Calculated properties

[r2SCAN] inverse spinel NiFe2O4 [Imma]: a-axis length = 5.889 angstrom, b = 5.888 angstrom, c-axis length = 8.268 angstrom
[r2SCANh] hexagonal As1 Br1 Hg3 S4 [P63mc]: a-axis length = 7.487 angstrom, c-axis length = 9.644 angstrom; vs measured: a = 7.437, c = 9.347 Å (single crystal, 293 K, single-crystal X-ray diffraction)
[r2SCAN-L] MnP-type PtGe [Pnma]: a-axis length = 5.834 angstrom, b = 3.741 angstrom, c-axis length = 6.157 angstrom; vs measured: a = 5.719, b = 3.697, c = 6.084 Å (diffraction, on the paper's own axes)
[rVV10] auricupride (Cu3Au): a-axis length = 3.809 angstrom; vs measured: a = 3.76 Å (Cu3Au type (L1_2))